orthorhombic InAl₃As₄ in Amm2, -0.5% isotropic strain within the (010) plane | r2SCAN | theoretical smallest direct gap 1.583 eV
Hf₂SSe₃, nanosheet | PBE (remark: without LO-TO splitting) | highest zone-center phonon 286 cm⁻¹
cubic TiSiO₄ in F4̄3m, using the SnSiO₄ cell parameters | LDA | shear modulus (Hill average) 31.04 GPa | Young's modulus (Hill average) 83.56 GPa | elastic constant C11 119.5 GPa | elastic constant C12 75.70 GPa | elastic constant C44 39.25 GPa
hexagonal ZrN in P6₃/mmc, -1% isotropic strain within the (112̄0) plane | PBEsol | volume 11.6 Å³ per atom; vs experiment: unstrained ZrN (Fm-3m): volume 11.99 Å³/atom (diffraction)
hexagonal Ca₂Cd₂AlAs in P6̄, +1% isotropic strain within the (0001) plane | r2SCAN | density of states within about 0.4 eV of the Fermi level 0.261 states/eV per atom
orthorhombic CsTmNiTe₃ in Cmcm | PBE | volume 34.6 Å³ per atom
cubic BaSnO3 in Pm-3m, +1% uniaxial strain along [111] | PBEsol (remark: doubtful) | theoretical band gap 0.71 eV; vs experiment: unstrained BaSnO3 (perovskite, Pm-3m): band gap 3.0 eV (approximate)
monoclinic TaAs₂ in C2/m, +1.6% isotropic strain within the (010) plane | PBEsol | volume 18.1 Å³ per atom
monoclinic InB₅P₆ in Cm | PET-OMAD-S (machine-learned potential) | formation energy -0.17 eV per atom
orthorhombic CoNi₂Ge₆ in Immm | vdW-DF-cx | density of states within about 0.2 eV of the Fermi level 0.358 states/eV per atom
trigonal WMo₃S₃Se₅ in P3m1 | GFN1-xTB (tight binding) (remark: doubtful: it relaxed to a cell whose proportions differ from the given one's by over 8%) | electron effective mass 0.97 electron masses
high quartz (SiO₂) | PBEsol | volume 13.9 Å³ per atom; vs experiment: volume 13.23 Å³/atom (diffraction)
Ni in Im-3m | PBEsol (remark: doubtful: the cell is unstable against strain in DFT) | elastic constant C11 166.6 GPa | elastic constant C12 249.4 GPa | elastic constant C44 175.6 GPa
tetragonal AgI in P4/nmm, -1.5% biaxial strain in the (001) plane | r2SCAN0 | theoretical smallest direct gap 3.177 eV; vs experiment: unstrained AgI (wurtzite, P63mc): band gap 2.8 eV (300 K)
delta-NbN | PBEsol (remark: without LO-TO splitting) | highest zone-center phonon 405 cm⁻¹
monoclinic TaNbP₂ in Pc, +1% isotropic strain within the (001) plane | PBEsol | longest distance from Ta to its first shell of neighbours 2.536 Å | strain normal to the (001) plane -0.996 %
monoclinic SnGeBi₂Te₅ in Cm, +1.2% [100] uniaxial strain | PBEsol | longest distance from Ge to its first shell of neighbours 3.168 Å | mean transverse strain -0.275 %
hexagonal TaInSe₂ in P6̄m2 | r2SCAN | volume 23.9 Å³ per atom
wurtzite MgTe in P6₃mc, under 6 GPa pressure | r2SCAN | volume 29.9 Å³ per atom; vs experiment: MgTe (P63mc) at ambient pressure: volume 33.00 Å³/atom (diffraction)
orthorhombic Au₆SnGe in Pmm2, -2.4% isotropic strain within the (001) plane | PBEsol | volume 17.7 Å³ per atom
cubic YTiO₃ in Pm3̄m | MACE-MPA-0 (machine-learned potential) | formation energy -3.13 eV per atom
hexagonal LuSi₂, +0.5% isotropic strain within the (0001) plane | r2SCAN | density of states within about 0.2 eV of the Fermi level 0.537 states/eV per atom | mean Fermi velocity 7.336 10⁵ m/s | energy relative to the unstrained cell 0.532 meV/atom | mean in-plane stress, positive in tension 1.102 GPa
hexagonal MoWSe₄ in P6̄m2 | rev-vdW-DF2 | theoretical smallest direct gap 1.287 eV; vs experiment: MoWSe4 (alloy, P63/mmc): smallest direct gap 1.6 eV (80 K, reflectance)
cubic RuBiO₃ in Pm3̄m | PBEsol | volume 12.1 Å³ per atom